Calculated properties

| compound | space group | case | theory | result | experiment |
|---|---|---|---|---|---|
| orthorhombic Ir₅CoAl₆ | Cmmm | - | PBE | unit-cell parameter a 4.241 angstrom; unit-cell parameter b 12.73 angstrom; cell parameter along the c axis 5.971 angstrom | - |
| hexagonal TaNbS₄ | P-6m2 | nitrogen-on-sulfur substitution (next to 3 Ta), 1-in-16 replacement | PBE+D3(BJ) | unit-cell parameter a 3.283 angstrom; cell parameter along the c axis 11.62 angstrom; ⟨dNN⟩ (dopant site, 3-fold coordination) 2.030 angstrom; relative change in mean atomic volume -0.990 % | - |
| tetragonal NaZnP | P4/nmm | - | PBEsol | unit-cell parameter a 4.006 angstrom; cell parameter along the c axis 6.850 angstrom; density 3.606 g/cm^3; mean distance to the closest neighbouring atom 2.637 angstrom; closest atom–atom distance 2.473 angstrom | a = 4.066 Å |
| TiNbCo4 | F-43m | Zr substituting for Nb, 1 in 4 | PBEsol | unit-cell parameter a 6.631 angstrom; ⟨dNN⟩ (dopant site, 16-fold coordination) 2.814 angstrom; relative change in mean atomic volume 0.938 % | - |
| rhombohedral In₂CS | R3m | - | PBEsol | unit-cell parameter a 3.788 angstrom; cell parameter along the c axis 19.78 angstrom | - |
| trigonal Mg₂Zn₂S₃Se | P3m1 | at a (0001) biaxial strain of +1.6%, indices referred to the ordered structure's axes | PBEsol | unit-cell parameter a 4.007 angstrom; cell parameter along the c axis 12.70 angstrom | - |
| 2H-tantalum disulfide | P6₃/mmc | arsenic-on-sulfur substitution, 1-in-16 replacement | PBE+D3(BJ) | unit-cell parameter a 3.305 angstrom; cell parameter along the c axis 11.99 angstrom; ⟨dNN⟩ (dopant site, 3-fold coordination) 2.604 angstrom; relative change in mean atomic volume -0.086 % | - |
| monoclinic Ta₂PdS₆ | C2/m | - | PBE+D3(BJ) | unit-cell parameter a 11.58 angstrom; unit-cell parameter b 3.247 angstrom; cell parameter along the c axis 9.840 angstrom; density 6.530 g/cm^3; mean distance to the closest neighbouring atom 2.404 angstrom; β (conventional cell) 114.7 deg | a = 11.787, b = 3.272, c = 9.971 Å (diffraction, on the paper's own axes) |
| orthorhombic CuHg₃S₄ | Pmm2 | - | PBEsol | unit-cell parameter a 3.977 angstrom; unit-cell parameter b 8.076 angstrom; cell parameter along the c axis 5.693 angstrom | - |
| rhombohedral In₃GaAs₄ | R3m | antimony-on-arsenic substitution (site 4 of 4), 1-in-16 replacement | r²SCAN | unit-cell parameter a 4.266 angstrom; cell parameter along the c axis 41.87 angstrom; ⟨dNN⟩ (dopant site, 4-fold coordination) 2.706 angstrom; relative change in mean atomic volume 1.566 % | - |
| tetragonal LaAgTa₂O₇ | I-4m2 | niobium-on-tantalum substitution, 1-in-8 replacement | PBEsol | unit-cell parameter a 3.880 angstrom; cell parameter along the c axis 21.18 angstrom; ⟨dNN⟩ (dopant site, 6-fold coordination) 2.001 angstrom; relative change in mean atomic volume -0.027 % | - |
| hexagonal silicon carbide | P6₃/mmc | - | PBE | unit-cell parameter a 2.877 angstrom; cell parameter along the c axis 4.762 angstrom; density 3.902 g/cm^3; mean distance to the closest neighbouring atom 2.043 angstrom; closest atom–atom distance 2.043 angstrom | SiC (6H, P63mc): density = 3.211 g/cm³ (300 K) |